formula & space group & case & theory & remark & result & experiment \\
\hline
2H-strontium nickelate & - & at 3 GPa & hybrid DFT (HSE06) & - & energy at which optical absorption first reaches 10 per micrometre 3.491 eV; reflectance R at λ = 589 nm 18.69 %; RI at 589 nm 2.523; k at 589 nm 0.000; RI at 193 nm 1.273; k at 193 nm 1.219 & - \\
cubic manganese fluorotitanate (MnTiF6) & Fm-3m & biaxially strained by -1.5% in the (111) plane & DFT (PBEsol) & doubtful: the differences between the cells may be largely numerical noise or rounding & M_orb for the most magnetic atomic species -0.001 μ_B & - \\
monoclinic H2NTl & P21/m & - & hybrid DFT (HSE06) & - & theoretical minimum direct band gap 1.869 eV & - \\
C14H14N4O6 & P-1 & at 1.5 GPa & HSE06+D3(BJ) & - & theoretical minimum direct band gap 3.531 eV & - \\
NbNi3 & Pmmn & - & AM05 & - & E_f -0.3 eV per atom & formation enthalpy -130 kJ/mol, or -0.33 eV per atom (give or take 0.049, by calorimetry) \\
hexagonal CuNi5 & P-6m2 & - & PBEsol+DMFT & - & largest long-lived d-shell local moment in the paramagnetic state 0.328 μ_B; largest instantaneous d-shell magnetic moment 1.039 μ_B; effective mass enhancement 2.261 & - \\
triclinic magnesium diarsenate (Mg2As2O7) & P-1 & - & HSE06+BSE & - & ground-state direct-exciton binding energy 1.126 eV; E_opt (first bright exciton) 4.263 eV; energy at which optical absorption first reaches 10 per micrometre 4.373 eV; reflectance R at λ = 589 nm 8.014 %; RI at 589 nm 1.790 & - \\
monoclinic Cu2GeS2Te2Zn & C2 & biaxially strained by -1.2% in the (001) plane & hybrid DFT (HSE06) & - & a 12.46 Å; unit cell dimension b 5.604 Å; c-axis lattice parameter 5.724 Å; D_calc 5.378 g cm⁻³; mean distance to the closest neighbouring atom 2.368 Å; distance from copper to the closest atom in its first coordination shell 2.300 Å & - \\
orthorhombic HIMnO & Pmc21 & biaxially strained by -2% in the (010) plane & DFT (r2SCAN) & - & electron effective mass m* 0.35 m0 & - \\
V3Si5Ge & C2 & - & DFT (PBEsol) & - & density of states within about 0.2 eV of the Fermi energy 0.590 states/eV per atom; shear modulus (VRH average) 150.2 GPa; VRH Young's modulus 353.0 GPa; polycrystalline Poisson's ratio ν (Hill average) 0.175; polycrystalline longitudinal sound velocity 8.480 km/s; transverse wave speed c_T in a polycrystalline solid 5.322 km/s & - \\
cubic AuF6P & Fm-3m & - & DFT (r2SCAN) & - & electron effective mass m* 0.70 m0 & - \\
orthorhombic AlMo5Ti & Fmm2 & at 3 GPa & HSE12 & - & density of states within about 0.2 eV of the Fermi energy 0.461 states/eV per atom & - \\